Crystal & Space group & Functional & Remark & Formation energy per atom [eV atom⁻¹] & lab value \\
\hline
BaSnSb2O8 & C2/m & r²SCAN & - & -1.82 & - \\
cubic MgRhNiIn & F-43m & r2SCAN-L & - & -0.36 & - \\
monoclinic Sn₂VS₄Te₂ & Cm & DFT-LDA & doubtful: it includes the strain energy of another functional's geometry & -0.44 & - \\
Al2H2FBr3 & P3m1 & RPA@r2SCAN & - & -0.80 & - \\
orthorhombic Au₂AlGaS₄ & I222 & rev-vdW-DF2 & - & -0.65 & - \\
orthorhombic Ni₂Cu₇ & Immm & r2SCAN+rVV10 & doubtful: it includes the strain energy of another functional's geometry & 0.02 & - \\
monoclinic RbKCuP & P2₁/m & PET-OMat-S (machine-learned potential) & - & -0.32 & - \\
tetragonal NbRu₂RhAl₂ & P4mm & GGA-PBEsol & - & -0.65 & - \\
hexagonal Y₆PdIn₂ & P-62m & DFT-LDA & doubtful: it includes the strain energy of another functional's geometry & -0.45 & - \\
tetragonal K₃Mg₂F₇ & I4/mmm & PET-MAD-S 1.6 (machine-learned potential) & - & -3.50 & - \\
cubic Mo₃Ag & Pm-3n & r²SCAN & - & 0.43 & - \\
CsCl-type NiHf & - & HSE & doubtful: it includes the strain energy of another functional's geometry & -0.37 & NiHf (Cmcm): formation enthalpy = -96.7 kJ/mol (by direct synthesis calorimetry) \\
monoclinic AuSnP & C2 & WC & doubtful: it includes the strain energy of another functional's geometry & -0.12 & - \\
tetragonal Cs₂PbF₂I₄ & I4/mmm & SCAN+rVV10 & doubtful: it includes the strain energy of another functional's geometry & -1.58 & - \\
tetragonal ScPt₂Zn & P4/mmm & rMS-RPBEl & - & -0.95 & - \\
monoclinic MnVSe₃ & P2₁/m & r2SCAN+rVV10 & - & -0.85 & - \\
monoclinic AuPF₆ & C2/c & GGA-PBEsol & - & -1.99 & - \\
hexagonal Nb₂Cu₃Al & P6₃/mmc & MACE-MPA-0 (machine-learned potential) & - & -0.13 & - \\
trigonal In₂NAs & P3m1 & DFT-LDA & doubtful: it includes the strain energy of another functional's geometry & 0.03 & - \\
tetragonal SiSn & I-4m2 & PET-MAD-S 1.6 (machine-learned potential) & - & 0.48 & - \\
rhombohedral Mn₂Fe₂Co₃ & R3m & r²SCAN & doubtful & 0.09 & - \\
orthorhombic chromium diarsenide & Pnnm & r²SCAN & not the ground state & -0.24 & - \\
orthorhombic YHfPt₆ & Amm2 & BEEF-vdW & doubtful: it includes the strain energy of another functional's geometry & -1.03 & - \\
tetragonal YbIrIn₅ & P4/mmm & r²SCAN & - & -0.47 & - \\